First-principles data

| crystal | symmetry | case | experiment | method | remark | maximum local spin moment [μ_B] |
|---|---|---|---|---|---|---|
| Al2MnWO8 | Cmmm | - | - | rMS-RPBEl | - | 2.717 |
| (010) NaCoNi2O6 surface | C2/m | slab thickness = 12.5 Å | - | HSE06 | - | 0.859 |
| Fr2NaTlF6 | Fm-3m | neutral V(Fr), 40-atom simulation cell | - | LDA | doubtful: the cell's symmetry or starting geometry may have kept it from a lower structure | 0.035 |
| K3NiO2 | P42/mnm | - | - | r²SCAN+rVV10 | - | 0.843 |
| NbGa11Se18 | P1 | - | - | PBEsol | - | 1.044 |
| Ba2V3O9 | P21 | - | - | r²SCAN+D3(BJ) | - | 0.768 |
| Ba2LaRuO6 | R-3 | - | Ba2LaRuO6 (P-1): ordered moment 1.96 μB (powder, for Ru, neutron diffraction) | r²SCAN+D3(BJ) | not the ground state | 1.815 |
| Fe2Nb2O7 | C2/m | - | - | HSE06 | - | 3.719 |
| D03 Mg3Tb | - | - | - | OFR2 | - | 5.572 |
| Fe11Si5 | Pm-3m | Pt(Fe) (next to 3 Fe and 5 Si), substitution level 1/22 | - | HSE06 | - | 3.127 |
| (110) NiAsO4 surface | I41md | slab thickness = 13.2 Å | - | r²SCAN | - | 1.004 |
| SrPb3V2O8 | Amm2 | - | - | HSE06 | - | 0.978 |